DFT results

Q: What does r²SCAN+rVV10 shifted to the HSE06 gap give for In(HF2)F2 (C2/c)?
A: The long-wavelength index of refraction is 1.47, the electronic dielectric constant is 2.17, the 589 nm refractive index is 1.48, the optical anisotropy Δn in the long-wavelength limit is 0.051, the Δn(589 nm) is 0.052 and the Abbe coefficient is 82.

Task: estimate the r²SCAN+rVV10 result for Rb$_2$PoI$_6$ (I4/m).
Answer: distance to the convex hull 0.0 meV/atom, cohesive energy E$_c$ 2.37 eV atom⁻¹, density ρ 4.82 g/cm³ and formation energy per atom including spin-orbit coupling -0.897 eV atom⁻¹

Task: estimate the DFT-r2SCAN result for CsRuIO$_6$ (P312).
Answer: closest I–O contact distance 1.92 Å, closest Ru–O contact distance 1.99 Å and closest Cs–O contact distance 3.07 Å

Q: What does r²SCAN+rVV10 give for C$_{12}$H$_{14}$CaN$_4$O$_8$ (C2/c)?
A: The computed band gap is 3.73 eV.

Task: estimate the DFT-r2SCAN result for YMn6Sn4Ge2 (P6/mmm, hexagonal).
Answer: magnetization M 0.00 Bohr magnetons per atom
Experimentally, it has a saturation moment per atom of 0.9846 μB (hexagonal, Ge on 2c, single crystal, 1.8 K, DC magnetization).

Q: What does r²SCAN+U give for Cs2CrCl5·4H2O (C2/c)?
A: The closest O–H contact distance is 0.98 Å, the closest Cr–O contact distance is 1.99 Å, the closest H–Cl contact distance is 2.06 Å, the closest Cr–Cl contact distance is 2.31 Å and the closest Cs–Cl contact distance is 3.52 Å.

Task: estimate the r²SCAN+rVV10 result for C11H8Cl2N2OS (P-1).
Answer: N 2p electron count per atom (filled states) 3.6, nitrogen 2p band centre (filled states only, valence band top at zero) -5.01 eV, S 3p electron count per atom (filled states) 3.7, sulfur 3p band centre (filled states only, valence band top at zero) -3.44 eV, Cl 3p electron count per atom (filled states) 5.1 and chlorine 3p band centre (filled states only, valence band top at zero) -3.31 eV

Q: What does DFT-HSE06 give for MgMnFeO4 (P4122)?
A: The computed lowest direct bandgap is 2.34 eV.

Task: estimate the r²SCAN+rVV10 result for CaAl2Te4 (I422).
Answer: first-order pressure coefficient of the electronic gap -25.8 meV/GPa, computed bandgap volume deformation potential α$_V$ 0.78 eV, computed derivative of the smallest direct gap with respect to ln V 0.10 eV and bulk modulus −V(∂P/∂V) 30.3 GPa

Task: estimate the r²SCAN+rVV10 result for C$_{16}$H$_{20}$Fe$_4$MoN$_4$O$_{20}$ (I$\bar{4}$2m).
Answer: average net Bader charge per N atom -1.16 e, average net Bader charge per H atom 0.17 e, average net Bader charge per Fe atom 1.75 e, average net Bader charge per Mo atom 2.69 e, average net Bader charge per C atom 1.00 e and average net Bader charge per O atom -1.23 e

Task: estimate the r²SCAN+rVV10 result for NpI$_3$Cl (Cmcm).
Answer: chlorine 3p band centre (filled states only, valence band top at zero) -2.61 eV

Task: estimate the DFT-r2SCAN result for HfRh$_6$In$_5$ (Cmmm).
Answer: computed band gap with SOC 0.00 eV

Task: estimate the DFT-r2SCAN result for BiPtSe (P2$_1$3).
Answer: L* 76, CIELAB a* -1, CIE 1976 b* coordinate 2 and CIELAB chroma C* 2

Q: What does DFT-r2SCAN give for TiCrIr2B2 (P-62m, hexagonal)?
A: The Fermi-level DOS projected onto Ti 3d orbitals (per eV per Ti atom) is 0.56, the Fermi-level DOS projected onto Cr 3d orbitals (per eV per Cr atom) is 0.47, the Fermi-level DOS projected onto Ir 5d orbitals (per eV per Ir atom) is 0.30 and the Fermi-level DOS projected onto B 2p orbitals (per eV per B atom) is 0.072.

Q: What does r²SCAN+U shifted to the HSE06 gap give for VHP$_2$O$_7$ (P2$_1$)?
A: The long-wavelength index of refraction is 1.65, the electronic dielectric constant is 2.72, the 589 nm refractive index is 1.67, the optical anisotropy Δn in the long-wavelength limit is 0.077, the Δn(589 nm) is 0.088 and the Abbe coefficient is 37.

Q: What does r²SCAN+rVV10 give for Sb(SO$_4$)F$_3$ (P2$_1$2$_1$2$_1$)?
A: The electron DOS effective mass is 0.71 m₀, the conduction band effective density of states N$_c$ at 300 K is 1.5e+19 cm⁻³, the ΔE to next CB is 1.03 eV, the hole effective mass is 12 m₀, the DOS effective mass m*$_{DOS}$ (holes) is 8.4 m₀ and the effective density of states for holes at T = 300 K is 6.1e+20 cm⁻³.

Q: What does DFT-r2SCAN give for RbAg(SeO$_4$)$_2$ (C2/m)?
A: The electron effective mass along b is 0.89 m₀.

Task: estimate the DFT-r2SCAN result for La2Mg4NiCu (Amm2).
Answer: spectral width of the hyperbolic regime 0.00 eV and interband ε$_2$ averaged over 800–2500 nm 38

Task: estimate the DFT-r2SCAN result for Bi2CuTiO6 (P21/c).
Answer: G 51.9 GPa, Young's modulus of elasticity 136 GPa, Poisson's coefficient ν 0.31, density ρ 8.45 g/cm³, bulk modulus −V(∂P/∂V) 110 GPa and elastic anisotropy (universal index) 0.85

Q: What does DFT-r2SCAN give for Mg$_2$Ni$_3$Ge (R$\bar{3}$m)?
A: The bulk modulus B$_0$ is 132 GPa.

Q: What does r²SCAN shifted to the HSE06 gap give for Ca$_2$AmSbO$_6$ (Pc)?
A: The n$_b$(589 nm) is 1.90, the principal index of refraction at λ = 589 nm with vibration direction 12° from c is 1.91 and the refractive index at 589 nm for light polarized at 23° to a is 1.92.

Q: What does DFT-r2SCAN give for LaSc$_2$ (P$\bar{3}$m1)?
A: The L* is 85, the CIELAB a* is 1, the CIE 1976 b* coordinate is 1 and the CIELAB chroma C* is 1.

Task: estimate the r²SCAN+rVV10 result for CsRb2SrCl5 (Immm).
Answer: m$_e$* 0.48 m₀

Q: What does DFT-r2SCAN give for Y$_2$Ti$_3$Ge$_4$ (P2$_1$/c)?
A: The closest Ti–Ge contact distance is 2.59 Å and the closest Y–Ge contact distance is 2.86 Å.